DFT results

tetragonal BiOBr (P4/nmm)
functional: r²SCAN+D4
atomic volume: 21.2 Å3/atom
measured: volume 20.64 Å³/atom (diffraction)

NaYTe$_{2}$ (R$\bar{3}$m)
functional: r²SCAN+rVV10
atomic volume: 31.3 Å3/atom

B$_{4}$O$_{5}$Cl$_{2}$ (C2)
functional: r²SCAN+rVV10
atomic volume: 17.0 Å3/atom

Ca$_{2}$GdTaO$_{6}$ double perovskite
functional: r²SCAN
atomic volume: 13.3 Å3/atom

Tl$_{2}$B$_{3}$N$_{3}$S (P321)
functional: r²SCAN+rVV10
atomic volume: 18.1 Å3/atom

B3 ZnO
functional: HSE06
atomic volume: 11.9 Å3/atom
measured: ZnO (P63mc): volume 11.90 Å³/atom (293 K, diffraction)

NdRhSb (Pnma)
functional: r²SCAN
atomic volume: 22.6 Å3/atom

BeGa$_{2}$Se$_{4}$ (P$\bar{4}$2m)
functional: HSE06+D3
atomic volume: 21.2 Å3/atom

ZnSc$_{2}$Al$_{2}$O$_{7}$ (R3m)
functional: r²SCAN
atomic volume: 10.6 Å3/atom

ZrVAs (I4/mmm)
functional: r²SCAN
atomic volume: 16.8 Å3/atom

UPt (Cmcm)
functional: r²SCAN
atomic volume: 22.9 Å3/atom
measured: volume 21.93 Å³/atom (diffraction)

Ti$_{4}$As$_{5}$ (P$\bar{3}$m1)
functional: r²SCAN
atomic volume: 18.5 Å3/atom